{"compound": "Al3Mn", "space_group": "P-3m1, no. 164", "method": "r²SCAN", "remark": "the magnetic order is undecided", "largest atom-resolved magnetic moment [μB]": 2.92, "Js [T]": 0.06, "spin polarization ratio at the Fermi energy (absolute value) [%]": 3, "energy of the lowest non-ferromagnetic order relative to the ferromagnetic state [meV per magnetic atom]": -19}
{"compound": "Ni16Si15CO48", "space_group": "P1", "method": "r2SCAN+U", "largest atom-resolved magnetic moment [μB]": 1.72, "Js [T]": 0.00, "energy of the lowest non-ferromagnetic order relative to the ferromagnetic state [meV per magnetic atom]": -1}
{"compound": "LuTiSb", "space_group": "I4/mmm", "method": "r²SCAN", "largest atom-resolved magnetic moment [μB]": 1.24, "Js [T]": 0.00, "spin polarization ratio at the Fermi energy (absolute value) [%]": 0.00, "energy of the lowest non-ferromagnetic order relative to the ferromagnetic state [meV per magnetic atom]": -46}
{"compound": "Co6MgP4", "space_group": "P-6m2, no. 187", "method": "r²SCAN", "remark": "the magnetic order is undecided", "largest atom-resolved magnetic moment [μB]": 0.49, "Js [T]": 0.19, "spin polarization ratio at the Fermi energy (absolute value) [%]": 27, "energy of the lowest non-ferromagnetic order relative to the ferromagnetic state [meV per magnetic atom]": 3}
{"compound": "FeTbSi2", "space_group": "Cmcm, no. 63", "method": "r²SCAN", "remark": "4f moments left out", "largest atom-resolved magnetic moment [μB]": 2.61, "Js [T]": 0.00, "spin polarization ratio at the Fermi energy (absolute value) [%]": 0.00, "energy of the lowest non-ferromagnetic order relative to the ferromagnetic state [meV per magnetic atom]": -8}
{"compound": "CuDy2Ge2O8", "space_group": "Cm, no. 8", "method": "r²SCAN", "remark": "4f moments left out", "largest atom-resolved magnetic moment [μB]": 0.65, "Js [T]": 0.00, "energy of the lowest non-ferromagnetic order relative to the ferromagnetic state [meV per magnetic atom]": -3}
{"compound": "Fe6Si2B", "space_group": "P-62m, no. 189", "method": "GGA-PBEsol", "largest atom-resolved magnetic moment [μB]": 2.12, "Js [T]": 1.49, "spin polarization ratio at the Fermi energy (absolute value) [%]": 35, "energy of the lowest non-ferromagnetic order relative to the ferromagnetic state [meV per magnetic atom]": 68}
{"compound": "PtCoTi", "space_group": "Cmcm, no. 63", "method": "r²SCAN", "largest atom-resolved magnetic moment [μB]": 1.39, "Js [T]": 0.00, "spin polarization ratio at the Fermi energy (absolute value) [%]": 0.00, "energy of the lowest non-ferromagnetic order relative to the ferromagnetic state [meV per magnetic atom]": -5}
{"compound": "Ga7Gd24BO48", "space_group": "Cm, no. 8", "method": "r²SCAN", "remark": "the magnetic order is undecided", "largest atom-resolved magnetic moment [μB]": 6.86, "Js [T]": 0.30, "energy of the lowest non-ferromagnetic order relative to the ferromagnetic state [meV per magnetic atom]": -3}
{"compound": "Fe2MgO4", "space_group": "Imma, no. 74", "method": "HSE", "largest atom-resolved magnetic moment [μB]": 3.98, "Js [T]": 0.00, "energy of the lowest non-ferromagnetic order relative to the ferromagnetic state [meV per magnetic atom]": -204, "experiment": "Fe2MgO4 (Fd-3m): saturation magnetisation 0.14 T (298 K); Fe2MgO4 (spinel, Fd-3m): ordered moment 3.89 μB (for Fe, Fe3+ on tetrahedral A site, 14 mol% Mg on A sites, neutron diffraction)"}
{"compound": "CoMn2", "space_group": "Imma, no. 74", "method": "r²SCAN", "largest atom-resolved magnetic moment [μB]": 3.42, "Js [T]": 1.53, "spin polarization ratio at the Fermi energy (absolute value) [%]": 32, "energy of the lowest non-ferromagnetic order relative to the ferromagnetic state [meV per magnetic atom]": -160}
{"compound": "Ba3Fe3Ge2NbO14", "space_group": "P321", "method": "r2SCAN+U", "remark": "the magnetic order is undecided", "largest atom-resolved magnetic moment [μB]": 3.81, "Js [T]": 0.17, "energy of the lowest non-ferromagnetic order relative to the ferromagnetic state [meV per magnetic atom]": -21}
{"compound": "CrLu8Ge3O20", "space_group": "P1, no. 1", "method": "r²SCAN", "remark": "the magnetic order is undecided", "largest atom-resolved magnetic moment [μB]": 1.48, "Js [T]": 0.05, "energy of the lowest non-ferromagnetic order relative to the ferromagnetic state [meV per magnetic atom]": 0.0}
{"compound": "Pt2Pd2Fe", "space_group": "C2/m, no. 12", "method": "r²SCAN", "largest atom-resolved magnetic moment [μB]": 3.51, "Js [T]": 0.75, "spin polarization ratio at the Fermi energy (absolute value) [%]": 68, "energy of the lowest non-ferromagnetic order relative to the ferromagnetic state [meV per magnetic atom]": 62}
{"compound": "Mg16SbS15", "space_group": "Fmm2, no. 42", "method": "r2SCANh", "remark": "the magnetic order is undecided", "largest atom-resolved magnetic moment [μB]": 0.27, "Js [T]": 0.02, "energy of the lowest non-ferromagnetic order relative to the ferromagnetic state [meV per magnetic atom]": 0.0}
{"compound": "Ce2MgNi2", "space_group": "P4/mbm", "method": "r2SCAN+rVV10", "remark": "the magnetic order is undecided", "largest atom-resolved magnetic moment [μB]": 0.46, "Js [T]": 0.12, "spin polarization ratio at the Fermi energy (absolute value) [%]": 32, "energy of the lowest non-ferromagnetic order relative to the ferromagnetic state [meV per magnetic atom]": 4}
{"compound": "Os3Mn5", "space_group": "Cmmm, no. 65", "method": "r²SCAN", "largest atom-resolved magnetic moment [μB]": 3.42, "Js [T]": 0.35, "spin polarization ratio at the Fermi energy (absolute value) [%]": 19, "energy of the lowest non-ferromagnetic order relative to the ferromagnetic state [meV per magnetic atom]": -197}
{"compound": "AlNi8Pb7I8O48", "space_group": "P1, no. 1", "method": "HSE", "remark": "the magnetic order is undecided", "largest atom-resolved magnetic moment [μB]": 1.71, "Js [T]": 0.09, "energy of the lowest non-ferromagnetic order relative to the ferromagnetic state [meV per magnetic atom]": 0.0}
{"compound": "Ti3Bi2", "space_group": "R-3m", "method": "r²SCAN", "largest atom-resolved magnetic moment [μB]": 0.69, "Js [T]": 0.00, "spin polarization ratio at the Fermi energy (absolute value) [%]": 0.00, "energy of the lowest non-ferromagnetic order relative to the ferromagnetic state [meV per magnetic atom]": -26}
{"compound": "Al4Mn", "space_group": "I4/m, no. 87", "method": "r²SCAN", "largest atom-resolved magnetic moment [μB]": 3.14, "Js [T]": 0.00, "spin polarization ratio at the Fermi energy (absolute value) [%]": 0.00, "energy of the lowest non-ferromagnetic order relative to the ferromagnetic state [meV per magnetic atom]": -152}
{"compound": "SnCd2Gd", "space_group": "I4/mmm, no. 139", "method": "r²SCAN", "largest atom-resolved magnetic moment [μB]": 7.23, "Js [T]": 0.00, "spin polarization ratio at the Fermi energy (absolute value) [%]": 0.00, "energy of the lowest non-ferromagnetic order relative to the ferromagnetic state [meV per magnetic atom]": -6}
{"compound": "Y5Si2Te2", "space_group": "Cmce, no. 64", "method": "r²SCAN", "largest atom-resolved magnetic moment [μB]": 0.29, "Js [T]": 0.09, "spin polarization ratio at the Fermi energy (absolute value) [%]": 9}
{"compound": "HgNiO2", "space_group": "R-3m", "method": "r²SCAN", "largest atom-resolved magnetic moment [μB]": 1.60, "Js [T]": 0.00, "energy of the lowest non-ferromagnetic order relative to the ferromagnetic state [meV per magnetic atom]": -29}
{"compound": "Co15Mn2Ho2", "space_group": "R-3m, no. 166", "method": "r²SCAN", "remark": "4f moments left out", "largest atom-resolved magnetic moment [μB]": 3.47, "Js [T]": 1.51, "spin polarization ratio at the Fermi energy (absolute value) [%]": 47, "energy of the lowest non-ferromagnetic order relative to the ferromagnetic state [meV per magnetic atom]": 112}
{"compound": "Ir4Ni5", "space_group": "I4/mmm, no. 139", "method": "r²SCAN", "largest atom-resolved magnetic moment [μB]": 0.69, "Js [T]": 0.43, "spin polarization ratio at the Fermi energy (absolute value) [%]": 10, "energy of the lowest non-ferromagnetic order relative to the ferromagnetic state [meV per magnetic atom]": 37}
{"compound": "Co3B", "space_group": "Pnma, no. 62", "method": "r²SCAN", "largest atom-resolved magnetic moment [μB]": 1.52, "Js [T]": 1.34, "spin polarization ratio at the Fermi energy (absolute value) [%]": 62, "experiment": "ordered moment 1.116 μB (for Co, saturation magnetization), saturation moment per atom 0.84 μB (printed per 3d atom)"}
{"compound": "WCoGdNaO6", "space_group": "P2_1, no. 4", "method": "r²SCAN", "largest atom-resolved magnetic moment [μB]": 6.86, "Js [T]": 0.00, "energy of the lowest non-ferromagnetic order relative to the ferromagnetic state [meV per magnetic atom]": -4}
{"compound": "In2Mn3F8", "space_group": "C2/m, no. 12", "method": "r2SCAN+U+rVV10", "remark": "the magnetic order is undecided", "largest atom-resolved magnetic moment [μB]": 4.25, "Js [T]": 0.00, "energy of the lowest non-ferromagnetic order relative to the ferromagnetic state [meV per magnetic atom]": 0.0}
{"compound": "Co6Y12Li", "space_group": "Im-3, no. 204", "method": "r²SCAN", "remark": "the magnetic order is undecided", "largest atom-resolved magnetic moment [μB]": 0.90, "Js [T]": 0.00, "spin polarization ratio at the Fermi energy (absolute value) [%]": 23, "energy of the lowest non-ferromagnetic order relative to the ferromagnetic state [meV per magnetic atom]": 4}
{"compound": "naquite (FeSi)", "method": "r2SCAN+rVV10", "remark": "the magnetic order is undecided", "largest atom-resolved magnetic moment [μB]": 1.48, "Js [T]": 0.00, "spin polarization ratio at the Fermi energy (absolute value) [%]": 0.00, "energy of the lowest non-ferromagnetic order relative to the ferromagnetic state [meV per magnetic atom]": -1, "experiment": "FeSi (phase not stated): saturation moment per atom 0.1 μB (5 K, disordered alloy, per Fe atom, magnetisation measurements)"}
{"compound": "CrCaP2O7", "space_group": "P-1, no. 2", "method": "r2SCAN+U", "largest atom-resolved magnetic moment [μB]": 3.11, "Js [T]": 0.00, "energy of the lowest non-ferromagnetic order relative to the ferromagnetic state [meV per magnetic atom]": -9}
{"compound": "Pt5Mn", "space_group": "C2/m, no. 12", "method": "r²SCAN", "largest atom-resolved magnetic moment [μB]": 4.09, "Js [T]": 0.00, "spin polarization ratio at the Fermi energy (absolute value) [%]": 0.00, "energy of the lowest non-ferromagnetic order relative to the ferromagnetic state [meV per magnetic atom]": -57.2}